At the PET-OMat-S (machine-learned potential) level, BaSnS$_{3}$ (space group Pnma) shows a volume of 27.0 Å³ per atom.
According to DFT-PBEsol, a TiMo(010) slab (space group Pmmn) (8.9-Å-thick slab) has a work function of 4.51 eV.
At the SevenNet-l3i5 (machine-learned potential) level, Ir$_{4}$Al (space group I4/m) shows a lowest optical phonon at the zone centre (negative if imaginary) of 112.6 cm⁻¹.
According to LAK, MgYCoCu$_{3}$ (space group R3m) (remark: doubtful: it includes the strain energy of another functional's geometry) has an energy of formation of -0.02 eV per atom.
According to DFT-PBEsol, Ta$_{4}$Ru$_{5}$Co (space group C2/m) has a density of states within about 0.4 eV of the Fermi level of 0.579 states/eV per atom.
At the MS-PBEl level, phosphorus at the selenium position (3-fold site) in CuBSe$_{2}$ (space group C2/m) (1/16 substitution) shows a density of states within about 0.4 eV of the Fermi level of 0.235 states/eV per atom.
At the DFT-PBEsol level, a neutral vanadium-on-niobium antisite defect in NbV$_{2}$Ga$_{2}$ (space group P4/mbm) (30-atom host supercell, chemical potentials taken from the elemental phases) shows a defect formation energy of 0.42 eV.
According to DFT-PBEsol, fluorine at the oxygen position (next to 3 Bi) in MgBi$_{4}$O$_{8}$ (space group P-1) (1/16 substitution) (remark: doubtful: the moment doesn't fit the electron count, so bands are partly filled on this k-mesh) has a calculated widest gap near the Fermi level of 0.823 eV and a calculated gap between filled and empty levels of 0.000 eV.
At the DFT-PBEsol level, silicon at the carbon position in Mo$_{5}$Ge$_{3}$C (space group P6$_{3}$/mcm) (1/4 substitution) shows a density of states within about 0.4 eV of the Fermi level of 0.781 states/eV per atom.
According to DFT-HSE06, the (10-10) surface of Co5Ni (space group P-62m) (7.4 Å film) has a calculated band gap of 0.00 eV.
At the DFT-r2SCAN level, zirconium at the hafnium position (site 3 of 4) in Hf$_{4}$TaNb$_{3}$N$_{8}$ (space group Pm) (1/8 substitution) shows a density of states within about 0.4 eV of the Fermi level of 0.254 states/eV per atom.
According to DFT-HSE06, Ga$_{4}$Al$_{2}$As$_{5}$P (space group C222) (remark: doubtful: it includes the strain energy of another functional's geometry) has an energy of mixing from Ga2AlP3 and Ga2AlAs3 in the I-4m2 structure of 6.669 meV/atom.
According to DFT-r2SCAN, a Cs$_{2}$TaI$_{6}$(111) slab (space group Fm-3m) (13.1-Å-thick slab) has a work function of 3.81 eV.
According to optB88-vdW, a neutral ruthenium monovacancy in CaRu$_{2}$P$_{2}$ (space group I4/mmm) (25-atom host supercell, chemical potentials taken from the elemental phases) (remark: doubtful: it includes the strain energy of another functional's geometry) has a defect formation energy of 1.42 eV.
At the optPBE-vdW level, CuGa$_{3}$Ge (space group P3$_{1}$21) shows a density of states within about 0.4 eV of the Fermi level of 0.332 states/eV per atom.
According to DFT-HSE06, AgAu$_{3}$O$_{6}$ (space group P1) has an energy of mixing from Ag2O3 and Au2O3 in the Fdd2 structure of -8.256 meV/atom.
According to DFT-r2SCAN, Li2CdGeS4 (space group Pmn21) has an energy of formation of -1.02 eV per atom.
At the DFT-r2SCAN level, Cd substituting for In (site 2 of 3) in In3Ga3AlSb7 (space group Cm) (1 in 9) shows a lattice constant a of 14.79 Å, a lattice constant b of 4.447 Å, a lattice constant c of 13.44 Å, a mean distance from the doped site to its 4 nearest neighbours of 2.794 Å and a change in volume per atom of -0.272 %.
According to MACE-MPA-0 (machine-learned potential), Hf3TiNi2Si4 (space group Amm2) has a bulk modulus of 157 GPa.
According to DFT-PBEsol, RuCo4Al2Si3 (space group Amm2) has a mean distance from Si to its 8 nearest neighbours of 2.429 Å.
At the SevenNet-0 (machine-learned potential) level, a neutral Mo vacancy (next to 5 Se and 1 Te) in TaMo3Se7Te (space group Cm) (24-atom cell, from the pure elements) (remark: doubtful: it includes the strain energy of another functional's geometry) shows a defect formation energy of 3.32 eV.
According to rVV10, a neutral Se vacancy in W3MoS6Se2 (space group P-6m2) (36-atom cell) has a calculated gap between filled and empty levels of 0.135 eV.
In experiments on Mg2Ga (P-62c), the volume is 20.15 Å³/atom (diffraction). At the DFT-PBEsol level, Mg2Ga (space group P63/mmc) shows a volume of 20.2 Å³ per atom.
At the DFT-r2SCAN level, BaMg$_{2}$SbBi (space group Cm) shows a volume of 33.3 Å³ per atom.